Computed values

Task: estimate the r2SCAN meta-GGA result for Mg₂ScIn (space group P4/mmm, no. 123) (remark: without LO-TO splitting).
Answer: top zone-centre optical mode 266 cm-1

Q: What does PET-MAD-S 1.6 (machine-learned potential) give for chalcopyrite CuTlTe₂ (remark: without LO-TO splitting)?
A: The top zone-centre optical mode is 177 cm-1.

Task: estimate the r2SCAN meta-GGA result for copper(II) oxide (CuO) (space group P4₂/mmc, no. 131) (under biaxial strain of +4.5% in the (100) plane, other dimensions fixed) (remark: without LO-TO splitting).
Answer: top zone-centre optical mode 440 cm-1
In experiments on unstrained CuO (monoclinic tenorite, C2/c), the highest zone-centre phonon is 633.5 cm⁻¹ (powder, in situ Raman).

Q: What does PET-MAD-S 1.6 (machine-learned potential) give for BaZnGa2Al (space group I-4m2) (+1% uniaxial strain along [001]) (remark: without LO-TO splitting)?
A: The top zone-centre optical mode is 253 cm-1.

Task: estimate the HSE06+D3(BJ) result for Ga₂SeS (space group R3m, no. 160) (uniaxial ε_[11̄00] = +1%, ε⊥ = 0) (remark: without LO-TO splitting).
Answer: top zone-centre optical mode 355 cm-1
When unstrained GaSe0.5S0.5 (alloy, layered hexagonal, P63/mmc) is measured, the highest zone-centre phonon is 340 cm⁻¹ (Raman spectroscopy).

Task: estimate the HISS result for Mg₂Pt (space group C2/c, no. 15) (remark: without LO-TO splitting).
Answer: top zone-centre optical mode 375 cm-1

Q: What does DFT-LDA give for Y2Au2In (space group Cmmm) (remark: without LO-TO splitting)?
A: The top zone-centre optical mode is 175 cm-1.

Task: estimate the PET-MAD-S 1.6 (machine-learned potential) result for In₅C₃N (space group P6₃mc, no. 186) (remark: without LO-TO splitting).
Answer: top zone-centre optical mode 601 cm-1

Task: estimate the GGA-PBEsol result for LiTiNO (space group P6̄m2, no. 187) (remark: without LO-TO splitting).
Answer: top zone-centre optical mode 620 cm-1

Task: estimate the PET-OMat-S (machine-learned potential) result for MgZn₆O₇ (space group R3m, no. 160) (remark: without LO-TO splitting).
Answer: top zone-centre optical mode 577 cm-1

Task: estimate the GGA-PBEsol result for indium sulphide (In₂S₃) (space group Imm2, no. 44) (uniaxial ε_[100] = +2%, ε⊥ = 0) (remark: without LO-TO splitting).
Answer: top zone-centre optical mode 347 cm-1
In the lab, unstrained In2S3 (beta, I41/amd) shows a highest zone-centre phonon of 368 cm⁻¹ (300 K, Raman).

Task: estimate the GGA-PBEsol result for InAl₂NSb₂ (space group Imm2, no. 44) (remark: without LO-TO splitting).
Answer: top zone-centre optical mode 728 cm-1

Task: estimate the HSE06 hybrid DFT result for GaAl3BAs5 (space group R3m) (remark: without LO-TO splitting).
Answer: top zone-centre optical mode 647 cm-1

Task: estimate the r2SCAN meta-GGA result for Ti₃In (space group I4/mmm, no. 139) (remark: without LO-TO splitting).
Answer: top zone-centre optical mode 270 cm-1

Q: What does HSE06 hybrid DFT give for aluminum orthovanadate (AlVO₄) (space group F4̄3m, no. 216) (remark: without LO-TO splitting)?
A: The top zone-centre optical mode is 1079 cm-1.

Task: estimate the PET-MAD-S 1.6 (machine-learned potential) result for SrGaAlS₄ (space group P4/nbm, no. 125) (remark: without LO-TO splitting).
Answer: top zone-centre optical mode 486 cm-1

Task: estimate the rigid-ion Morse (force field) result for MgZn₅O₆ (space group P3̄m1, no. 164) (remark: without LO-TO splitting).
Answer: top zone-centre optical mode 718 cm-1

Q: What does PET-MAD-S 1.6 (machine-learned potential) give for NaInS2 (space group C2) (remark: without LO-TO splitting)?
A: The top zone-centre optical mode is 303 cm-1.
Experimentally, NaInS2 (rhombohedral layered, R-3m) has a highest zone-centre phonon of 293 cm⁻¹ (film, 300 K, Raman).

Task: estimate the Tersoff (force field) result for Si3Ge7 (space group R3m) (+2% biaxial strain in the (0001) plane) (remark: without LO-TO splitting).
Answer: top zone-centre optical mode 467 cm-1

Q: What does r2SCAN meta-GGA give for Cu2Te2S (space group C2/m) (+3% biaxial strain in the (001) plane, other dimensions held) (remark: without LO-TO splitting)?
A: The top zone-centre optical mode is 239 cm-1.

Q: What does GGA-PBEsol give for YZr₂N₃ (space group I4/mmm, no. 139) (under biaxial strain of +1% in the (001) plane, other dimensions fixed) (remark: without LO-TO splitting)?
A: The top zone-centre optical mode is 509 cm-1.

Q: What does GGA-PBEsol give for Hg₄SiGe₃ (space group Pmm2, no. 25) (remark: without LO-TO splitting)?
A: The top zone-centre optical mode is 375 cm-1.

Task: estimate the PET-OMat-S (machine-learned potential) result for Na₂InGaH₄ (space group Amm2, no. 38) (+1.6% axial strain in the [001] direction) (remark: without LO-TO splitting).
Answer: top zone-centre optical mode 1585 cm-1

Q: What does r2SCAN meta-GGA give for β-silicon nitride (space group P6₃/m, no. 176) (remark: without LO-TO splitting)?
A: The top zone-centre optical mode is 1069 cm-1.
Measurements on it find a highest zone-centre phonon of 1047 cm⁻¹ (Raman).